Within rev-vdW-DF2, orthorhombic Pb₃SnO₄ (Pmm2) is found to have an a-axis length of 3.985 Å, a b-axis lattice constant of 7.948 Å, a cell parameter along the c axis of 4.997 Å, a density ρ of 8.439 g/cc, an average nearest-neighbour interatomic distance of 2.270 Å and an average layer spacing d_avg of 4.997 Å. The (101) surface of CoNiSi4 (P4/mmm) (12.4 Å film) was studied in SevenNet-0 (machine-learned potential), where its γ_surf equals 0.85 J/m². wurtzite AlN (P63mc) was studied in PBE, where its compression modulus equals 193 GPa. In experiments on it, the bulk modulus is 210 GPa (wurtzite, 300 K, adiabatic, derived from single-crystal stiffnesses). Within PBEsol, Ba substituting for Pb in tetragonal PbTiO3 (P4mm) (1 in 6) (remark: doubtful) is found to have a substitution energy E_sub of -4.17 eV. Within r2SCAN, CaSn3Se3S (Pm-3m) is found to have a V/N of 26.4 Å³/atom. The (100) surface of α-WP₂ (14.9 Å slab) was studied in r2SCAN (remark: doubtful: it includes the strain energy of another functional's geometry), where its γ_surf equals 1.63 J/m². Within PBEsol, In substituting for Sn (site 1 of 4) in Sn4GeSi3 (R3m) (under +1% of biaxial strain in the (0001) plane, 6.25% In) is found to have an a-axis length of 4.266 Å, a cell parameter along the c axis of 42.23 Å, a mean distance between the dopant and its 4 nearest neighbours of 2.728 Å and a relative change in mean atomic volume of 0.602 %. Substitutional Ge on the Sb site (Ge_Sb) in orthorhombic GaAlAsSb (Pmm2) (1-in-8 doping, with -3% equibiaxial strain parallel to (001), a {001} plane of the underlying tetragonal lattice) was studied in PBE (remark: doubtful), where its substitution energy E_sub equals 0.45 eV. rhombohedral PbBi₂Te₄ (R3m) was studied in BLYP, where its theoretical widest band gap in the vicinity of the Fermi level equals 0.220 eV and its theoretical gap between the highest occupied and lowest unoccupied levels equals 0.220 eV. As measured, PbBi2Te4 (phase not stated) has a band gap of 0.2 eV (approximate). Within HSE06@PBE, the (10-10) surface of trigonal K₂PtF₆ (P-3m1) (15.3 Å slab) is found to have an electron affinity of 2.82 eV. Within EAM (force field), monoclinic Ti₂CuAl₃ (Cm) (remark: without LO-TO splitting) is found to have a highest Γ-point phonon frequency of 307 cm-1. Within SevenNet-l3i5 (machine-learned potential), orthorhombic AgPb₄ (Ccce) (remark: doubtful: it relaxed to a cell whose proportions differ from the given one's by over 8%) is found to have an enthalpy of formation of 0.05 eV atom⁻¹. Within PET-OMat-S+D3(BJ) (machine-learned potential), trigonal Sc₆In₂GaN₉ (P-31m) is found to have a VRH shear modulus G of 118.9 GPa, a Hill-averaged Young's modulus of 297.1 GPa, a highest zone-center phonon frequency of the computed cell of 635.4 cm-1, an E_mix (ref. Sc₂GaN₃ and Sc₂InN₃, both P-3m1) of 10.67 meV atom⁻¹, a ν_VRH of 0.250 and a longitudinal wave speed c_L in a polycrystal of 7.953 km/s. Within LDA, the (11-20) surface of hexagonal LiIr (P-6m2) (4.0 Å slab) is found to have a γ_surf of 2.74 J/m². Within HSE06@PBE, the (110) surface of chalcopyrite ZnSiP2 (I-42d) (17.2 Å film) is found to have a theoretical energy gap of 1.62 eV. In the lab, bulk ZnSiP2 (chalcopyrite, I-42d) shows a band gap of 2.1 eV. Within PBEsol, the (110) surface of tetragonal Li₄SrN₂ (I4₁/amd) (5.3 Å slab) is found to have an average nearest-neighbour interatomic distance of 1.969 Å, a film thickness measured between the outermost atomic centers of 5.268 Å and a shortest interatomic distance of 1.814 Å. The (100) surface of orthorhombic PdAg₃ (Pnnm) (7.5 Å slab) was studied in PBE, where its average nearest-neighbour interatomic distance equals 2.828 Å, its film thickness measured between the outermost atomic centers equals 6.362 Å and its shortest interatomic distance equals 2.800 Å. Within PBE, the (11-20) surface of hexagonal ordered Mg₀.₅Zn₀.₅O (P-6m2) (5.3 Å slab) is found to have a theoretical direct band gap of 2.185 eV. When Mg0.5Zn0.5O (alloy, P63mc) is measured, the band gap is 4.5 eV (film). Within HSE06, a neutral Te vacancy defect (v_Te) (site 2 of 8) in triclinic Sb₆SeTe₈ (P1) (simulation box of 30 atoms) is found to have a theoretical widest band gap in the vicinity of the Fermi level of 0.542 eV and a theoretical gap between the highest occupied and lowest unoccupied levels of 0.542 eV. Neutral Te on the Se site (Te_Se) (site 2 of 6) in triclinic TeSe₅ (P1) (simulation box of 36 atoms) was studied in PBE+D3(BJ), where its mean radial displacement of the defect's first coordination shell (positive outward) equals 0.106 Å and its largest host-atom relaxation distance equals 0.118 Å. rock-salt PbSe (Fm-3m) was studied in PET-OMAD-S (machine-learned potential), where its compression modulus equals 48 GPa. As measured, it has a bulk modulus of 47.7 GPa (cubic, from elastic constants). Within PBEsol, the (010) surface of orthorhombic ordered Hf₀.₅Ti₀.₅Si₂ (Amm2) (7.2 Å slab) is found to have an average nearest-neighbour interatomic distance of 2.487 Å, a film thickness measured between the outermost atomic centers of 5.948 Å and a shortest interatomic distance of 2.375 Å. Substitutional In on the Sb site (In_Sb) (site 1 of 2) in trigonal GeBi₂Sb₂Te₇ (P3m1) (substitution level 1/6) was studied in rVV10, where its a-axis length equals 4.411 Å, its cell parameter along the c axis equals 24.04 Å, its mean distance between the dopant and its 6 nearest neighbours equals 3.120 Å and its relative change in mean atomic volume equals -0.206 %. orthorhombic Li₂GaAlO₄ (C222₁) was studied in PBE, where its theoretical widest band gap in the vicinity of the Fermi level equals 3.836 eV and its theoretical gap between the highest occupied and lowest unoccupied levels equals 3.836 eV. The (11-20) surface of rhombohedral TlYS₂ (R-3m) (4.0 Å slab) was studied in r2SCAN, where its electron affinity equals 2.81 eV. The (110) surface of cubic LiPdGa₂ (Fm-3m) (6.6 Å slab) was studied in rev-vdW-DF2, where its theoretical energy gap equals 0.00 eV. Within PBEsol, Cu2ZrWO6 (R-3) is found to have an a-axis length of 5.190 Å, a cell parameter along the c axis of 14.33 Å, a density ρ of 7.424 g/cc, an average nearest-neighbour interatomic distance of 1.960 Å and a shortest interatomic distance of 1.941 Å. tetragonal LaAgAl₃ (I4mm) was studied in r2SCAN+SOC, where its density of electronic states g(E) within roughly 0.2 eV on either side of the Fermi level equals 0.258 states/eV per atom. The (010) surface of monoclinic LaYSc₂O₆ (Cm) (3.4 Å slab) was studied in PBEsol, where its electron affinity equals 1.86 eV. Th4O4Se3S (I4mm) was studied in r2SCAN+D3(BJ) (remark: doubtful: it includes the strain energy of another functional's geometry), where its enthalpy of formation equals -3.31 eV atom⁻¹. Within vdW-DF-cx, the (010) surface of monoclinic Co₂AgCu (Cm) (3.9 Å slab) (remark: doubtful: it includes the strain energy of another functional's geometry) is found to have a γ_surf of 2.22 J/m². Within PBE, a neutral Ta vacancy defect (v_Ta) in trigonal TaWC (P3m1) (27-atom supercell, referenced to the pure elements) (remark: doubtful: it includes the strain energy of another functional's geometry) is found to have a formation enthalpy of 4.12 eV.